Calculated properties

* NaKTe (Pnma): HSE06@PBE theoretical smallest direct gap 2.852 eV
* As2InB3N6 (P3m1), pressure: 8 GPa: PBE+D3(BJ) density of states within about 0.4 eV of the Fermi level 0.248 states/eV per atom
* InSc2YN4 (I-4m2): PBEsol (remark: doubtful) static permittivity 71
* Sc2YN3 (Immm), -0.5% [100] uniaxial strain: PBEsol energy relative to the unstrained cell 0.390 meV/atom, uniaxial stress, positive in tension -1.824 GPa
* FeB-type titanium monosilicide: PET-OMAD-S (machine-learned potential) (remark: without LO-TO splitting) top optical phonon 457 cm-1
* ordered In0.5Al0.5Se0.5Te0.5 (P3m1), +1.6% biaxial (0001) strain at constant perpendicular cell length: GLLB-SC hole mass (harmonic mean over directions) 1.059 m_e
* Sn3InAu (Cc), uniaxially strained by -1.5% along [001], zero transverse strain: r²SCAN density of states within about 0.2 eV of the Fermi level 0.370 states/eV per atom, energy relative to the unstrained cell 1.632 meV/atom, uniaxial stress, positive in tension -1.358 GPa
* Ga2ScYO6 (P21/c), -3% isotropic strain within the (001) plane: SevenNet-0 (machine-learned potential) energy relative to the unstrained cell 15.78 meV/atom, mean in-plane stress, positive in tension -6.716 GPa
* ZnLaSbO (P4/nmm): PBE volume 22 Å³/atom
* ordered CsGeCl1.5Br1.5 (Cm): LDA lattice constant a 7.492 Å, lattice constant b 7.481 Å, lattice constant c 10.55 Å, density 4.253 g/cm³, mean distance to the nearest neighbour 2.750 Å, β of the conventional cell 90.02 °
* TaCrN2 (Pmm2): PBE (remark: doubtful) spin polarisation near the Fermi level -13.90 %, largest spin moment on one atom 0.264 μB
* ordered Al0.25In0.75P (P-43m), +2% [110] uniaxial strain: optB88-vdW hole mass (harmonic mean over directions) 0.218 m_e
* NiTaSi2 (P4/mmm): MACE-MPA-0 (machine-learned potential) (remark: without LO-TO splitting) top optical phonon 308 cm-1
* aluminium phosphate (I-4): PBE theoretical smallest direct gap 5.710 eV
* SnSi2Ge3 (I-4m2): PET-OMat-S (machine-learned potential) lowest optical phonon at the zone centre (negative if imaginary) 62.15 cm⁻¹
* HgCd5Se5Te (P3m1): Stillinger-Weber (force field) bulk modulus 50 GPa
* SrPbZrRuO6 (I-4): PBEsol volume 13 Å³/atom
* Ca6SnGeO2 (P4/mmm): LDA (remark: without LO-TO splitting) top optical phonon 385 cm-1
* Ni2ZnO4 spinel, -2% isotropic strain within the (111) plane: CHGNet 0.3.0 (machine-learned potential) energy relative to the unstrained cell 3.749 meV/atom, mean in-plane stress, positive in tension -3.437 GPa
* Sn2CuAuNi4 (Amm2), +1% [100] uniaxial strain: PBE density of states within about 0.2 eV of the Fermi level 0.581 states/eV per atom
* CrCoSi2 (P21), shear strain of +2.25% between the [001] and [010] directions: PBE mean distance to the nearest neighbour 2.306 Å, shortest distance from Co to its first shell of neighbours 2.261 Å, longest distance from Co to its first shell of neighbours 2.898 Å
* zinc germanium nitride (R3m), shear strain of +1.5% between the [11-20] and [1-100] directions: revPBE+D3(BJ) energy relative to the unstrained cell 0.586 meV/atom, shear stress 1.149 GPa
* alpha-lithium nitride: r²SCAN static permittivity 10; vs expt.: static permittivity = 6 (along c, infrared reflectivity)
* SnTiBa2O6 (Pmm2), +2.4% isotropic strain within the (100) plane: rigid-ion Morse (force field) (remark: doubtful) energy relative to the unstrained cell 11.72 meV/atom, mean in-plane stress, positive in tension 5.583 GPa